DFT results

| Formula | Symmetry | System | experiment | Method | Remark | Result |
|---|---|---|---|---|---|---|
| FeCoPd | Imm2, No. 44 | - | - | PBEsol | - | mean density of states in a window of roughly ±0.4 eV centred on EF 1.092 states/eV per atom; electron spin polarization in an energy window around EF -63.11 %; maximum atom-resolved spin moment 2.776 Bohr magnetons |
| HfZrNbN3 | P3m1 | (11-20) surface, 9.5 Å film | - | r²SCAN | - | surface energy 2.54 J/m² |
| Y3ICl2 | - | freestanding sheet | - | PBEsol | - | workfunction 4.57 eV |
| iron diantimonide (FeSb2) | Pnnm, No. 58 | (010) surface, 16.1 Å film | - | PBEsol | doubtful | surface energy 1.28 J/m² |
| HfGa2 | I4_1/amd, No. 141 | (001) surface, 18.9 Å film | - | vdW-DF-C09 | - | mean density of states in a window of roughly ±0.2 eV centred on EF 0.303 states/eV per atom |
| LiHg3 | P6_3/mmc, No. 194 | Cu_{Li}, under +1.2% of biaxial strain in the (0001) plane, 1 in 6 | - | r²SCAN | doubtful: it includes the strain energy of another functional's geometry | substitution energy 1.72 eV |
| ordered Ga1.5Al0.5O3 | R3, No. 146 | neutral Al_{Ga} (site 3 of 3), 40-atom cell, from the pure elements | - | PBE | - | ΔEf -2.88 eV |
| TiSn3S4Se4 | Cm, No. 8 | Br_{S} (site 2 of 3), 1 in 8 | - | r²SCAN | - | substitution energy -0.73 eV |
| ordered MoS1.5Se0.5 | Pm, No. 6 | freestanding sheet, 1 layer | - | LDA+SOC | doubtful | EA 4.23 eV |
| yttrium nickel borocarbide (YNi2B2C) | I4/mmm, No. 139 | (100) surface, 5.3 Å film | - | r²SCAN | - | mean density of states in a window of roughly ±0.2 eV centred on EF 0.489 states/eV per atom |
| CuPt-ordered In0.5Al0.5P | R3m, No. 160 | neutral V_{Al}, 28-atom cell, from the pure elements | - | PET-OMat-S (machine-learned potential) | - | ΔEf 3.27 eV |
| Hg3Te2Br2 | I213 | neutral Br-on-Te antisite, 28-atom cell, from the pure elements | - | LDA | doubtful: it includes the strain energy of another functional's geometry | ΔEf 0.29 eV |
| Mg2Zn2SeTe3 | Pm | - | - | PET-OMAD-S (machine-learned potential) | - | B0 42 GPa |
| rock-salt PbTe | Fm-3m | Se substituting for Te, 1 in 16 | - | SCAN | doubtful: it includes the strain energy of another functional's geometry | substitution energy -0.26 eV |
| HfZr2S6 | P-3m1, No. 164 | neutral V_{S} (next to 1 Hf, 3 S and 3 Zr), 36-atom cell, from the pure elements | - | PBE | doubtful: it includes the strain energy of another functional's geometry | ΔEf -0.47 eV |
| Sn2Pb2SeS3 | P4/mmm | - | - | PET-MAD-S 1.6 (machine-learned potential) | - | B0 54 GPa |
| PdNiSi2 | P2_1, No. 4 | (001) surface, 9.3 Å film | - | r²SCAN | - | workfunction 4.52 eV |
| rock-salt silver monochloride | Fm-3m, No. 225 | (001) surface, 8.2 Å film | - | PW91 | doubtful: it includes the strain energy of another functional's geometry | surface energy 0.11 J/m² |
| ScAl5N6 | R3, No. 146 | - | - | PBE | - | calculated maximum bandgap in the neighbourhood of the Fermi energy 3.820 eV; calculated energy gap between occupied and unoccupied states 3.820 eV |
| manganese(IV) oxide (MnO2) | P4_2nm, No. 102 | H_{O}, 1 in 24 | - | PBE | - | cell parameter a 4.441 Å; unit-cell parameter c 2.858 Å; ⟨dNN⟩ (dopant site, 3-fold coordination) 1.926 Å; volume change per atom 0.077 % |
| β-GaAlO3 | - | (001) surface, 5.6 Å film | - | PBE | - | surface energy 1.78 J/m² |
| ordered Si0.5Ge0.5 | P-6m2, No. 187 | (11-20) surface, 11.7 Å film, hydrogen-capped | - | PBEsol0 | - | EA 2.89 eV |
| ordered Zr0.5Ti0.5O2 | I-4m2, No. 119 | (100) surface, 7.8 Å film | bulk Zr0.5Ti0.5O2 (alloy, Pbcn): band gap = 3.65 eV (diffuse reflectance at room temperature) | PBEsol | - | calculated bandgap 2.93 eV |
| ordered Sn0.25Ge0.625Si0.125 | I-4, No. 82 | B_{Si}, 1 in 4 | - | PBEsol | - | cell parameter a 5.807 Å; unit-cell parameter c 11.57 Å; ⟨dNN⟩ (dopant site, 4-fold coordination) 2.131 Å; volume change per atom -2.871 % |
| WRuO4 | Cmmm, No. 65 | (100) surface, 10.1 Å film | - | PBE | - | workfunction 5.35 eV |
| InGaAl2P4 | Pm, No. 6 | neutral P_{Ga}, 32-atom cell, from the pure elements | - | PBE | doubtful: it includes the strain energy of another functional's geometry | ΔEf 2.47 eV |
| MgAl4 | P-1, No. 2 | (010) surface, 18.8 Å film | - | PBE+D2 | - | workfunction 4.11 eV |
| Hg2SSe | P3m1 | - | - | PBE | - | B0 46 GPa |
| Zn4Hg4S4Te3Se | P3m1, No. 156 | - | - | MACE-MPA-0 (machine-learned potential) | - | single-crystal elastic constant C44 13.66 GPa; max. Γ phonon freq. (computed cell) 256.0 1/cm; enthalpy of mixing ΔH_mix from the P3m1 end members ZnHgSSe and ZnHgSTe 2.942 meV/atom |
| gallium monotelluride (GaTe) | - | freestanding sheet | - | PBE | - | E_vac − E_VBM 5.30 eV |
| ordered Ge0.4Si0.6C | R3m, No. 160 | neutral V_{C} (site 2 of 5), 40-atom cell | - | HSE06@PBE | - | calculated maximum bandgap in the neighbourhood of the Fermi energy 1.065 eV; calculated energy gap between occupied and unoccupied states 1.065 eV |
| W2Mo2SSe7 | Pm, No. 6 | neutral V_{Mo} (next to 6 Se), 24-atom cell, from the pure elements | - | r2SCAN+rVV10 | doubtful: it includes the strain energy of another functional's geometry | ΔEf 5.18 eV |